Simulation summary

gold monoiodide, 2D form
functional: PW91
calculated min. direct gap: 2.343 eV

Cd3SeTe2 (I-4m2), +1.6% biaxial strain in the (001) plane, other dimensions held
functional: DFT-PBEsol
mean NN distance: 2.763 angstrom
min. Se–1NN distance: 2.701 angstrom
d_max from Se to its first coordination shell: 2.701 angstrom

Hf2SnGeO8 (Immm), +1% biaxial strain in the (100) plane
functional: DFT-PBE
strain energy: 2.311 meV/atom
mean in-plane stress σ∥ (positive = tensile): 3.054 GPa

Sn2S3O12 (R-3)
functional: DFT-PBE
calculated band gap: 2.82 eV

Ga2NAs (Pmn21)
functional: PET-OMat-S (machine-learned potential)
average volume per atom: 16.9 A^3/atom

zirconium titanate (Pmn21), +0.8% biaxial strain in the (010) plane
functional: DFT-PBEsol
d_max from Ti to its first coordination shell: 2.010 angstrom
εzz (z normal to the (010) plane): -0.900 %

nickel(II) tungstate (P2/c)
functional: DFT-r2SCAN
maximum local spin moment: 1.665 μB
expt.: ordered moment 2.25 μB (for Ni, by neutron diffraction, on a single crystal)

wurtzite LiF (P63mc)
functional: DFT-r2SCAN
average volume per atom: 9.8 A^3/atom
expt.: LiF (Fm-3m): volume 8.17 Å³/atom (diffraction)